First-principles data

compound & symmetry & case & method & remark & result & measured \\
\hline
Au$_2$CuSn & #12 & at a pressure of 0.5 GPa & rSCAN & - & N(E) within ~0.2 eV of E$_F$ 0.258 states/eV per atom; mean Fermi speed 9.659 10⁵ m/s & - \\
ZrN & #225 & cell parameters taken from InN & PBE & - & compression modulus 163 GPa & unstrained ZrN (Fm-3m): bulk modulus = 248 GPa \\
antifluorite Mg$_2$Ge & - & cell parameters taken from Mg$_2$Si & optB88-vdW & - & ν (Hill average) 0.172; polycrystalline longitudinal sound velocity 6.076 km s⁻¹; aggregate shear-wave velocity V$_S$ 3.826 km s⁻¹; Debye temperature Θ$_D$ from the average sound velocity 449.3 K & unstrained Mg2Ge (Fm-3m): Debye temperature = 363 K (300 K) \\
ordered NbS$_{1.5}$Se$_{0.25}$Te$_{0.25}$ & #156 & - & PBE+D3(BJ) & - & atomic volume 19.8 A^3/atom & - \\
MnTe & Fm-3m & - & PBE & not the ground state & N(E) within ~0.2 eV of E$_F$ 0.669 states/eV per atom; mean Fermi speed 5.252 10⁵ m/s; near-E$_F$ spin polarization -26.52 %; largest on-site spin moment 3.969 μ_B & MnTe (NiAs type, P63/mmc): ordered moment = 5 μB (for Mn) \\
InMnO$_3$ & #194 & - & PW91 & - & ΔH$_f$ -1.71 eV/atom & - \\
Si$_8$CGe$_7$ & #5 & +1.5% (001) biaxial strain & HSE06@PBE & - & computed min. direct gap 0.976 eV & - \\
bct Si & #139 & - & r2SCAN & - & Voigt–Reuss–Hill shear modulus 50.49 GPa; E$_{VRH}$ 127.2 GPa; second-order elastic constant C$_{11}$ 151.1 GPa; second-order elastic constant C$_{12}$ 58.83 GPa; second-order elastic constant C$_{13}$ 44.45 GPa & Si (Fd-3m): shear modulus = 67 GPa (polycrystal, 298 K), Young's modulus = 170 GPa (single crystal, bulk value) \\